Compound; Space group; System; Method; Remark; Result; lab value
CrAsSiO; Pmma; -; SOGGA11; -; mean atomic volume 14.2 Å³ per atom; -
KIrTe₂; R-3m; -; GGA-PBEsol; -; E_f -0.51 eV per atom; -
anatase-type SnO2; I41/amd; -; revPBE0; -; computed VBM–CBM gap 4.22 eV; SnO2 (P42/mnm): band gap = 3.6 eV (300 K, optical)
NaAlS₂; I-42d; in the AgAlS₂ lattice; HSE; -; computed minimum direct band gap 5.185 eV; -
TaCo; Pm-3m; -; r²SCAN; not the ground state; mean atomic volume 14.5 Å³ per atom; -
ordered Sn₀.₁Ge₀.₁Si₀.₈; Imm2; uniaxial [001] strain of +2%; SCAN+rVV10; -; computed VBM–CBM gap 0.41 eV; -
InGa₂TiP₄; P-42m; -; HSE; doubtful: it includes the strain energy of another functional's geometry; E_f -0.45 eV per atom; -
InTiTe₂; P4/mmm; -; LDA; -; "mean density of states in a window of roughly ±0.2 eV centred on EF 1.224 states/eV per atom; average Fermi velocity 2.880 10⁵ m/s; spin polarisation near the Fermi level 61.69 %; largest on-site spin moment 1.278 Bohr magnetons"; -
C₆H₉N₃S₂; P2₁; (001) in-plane biaxial strain of +1.5%; DD-r2SCANH; -; computed VBM–CBM gap 4.21 eV; -
manganese(II) hexafluorotitanate (MnTiF₆); Fm-3m; (111) in-plane biaxial strain of -1%; GGA-PBEsol; -; mean atomic volume 15.3 Å³ per atom; -
CoFe; Pnma; -; r2SCAN+rVV10; -; net magnetization 2.30 Bohr magnetons per atom; CoFe (Pm-3m): saturation moment per atom = 2.42 μB (ordered alloy)
Nb2Rh3; Immm; -; PET-MAD-S 1.6 (machine-learned potential); -; compression modulus 206 GPa; -
Ta₂Cr₂AlC₃; P6₃/mmc; (0001) in-plane biaxial strain of +0.5%; PET-OMat-S (machine-learned potential); -; "E_strain 0.805 meV/atom; ⟨σ∥⟩ (tension positive) 2.219 GPa"; -
WMo₂S₆; -; 2D sheet, +1.5% equibiaxial in-plane strain; rev-vdW-DF2; -; conduction-band effective mass 0.35 mₑ; -
LaPd2Zn2; I4/mmm; -; r²SCAN; -; E_f -0.67 eV per atom; -
Mo₂TaSe₂Te₄; P3m1; in the Mo₂VSe₂Te₄ lattice; r2SCAN+rVV10; -; "average nearest-neighbor distance ⟨dNN⟩ 2.676 angstrom; average Ta-site bond length (6 nearest neighbors) 2.603 angstrom"; -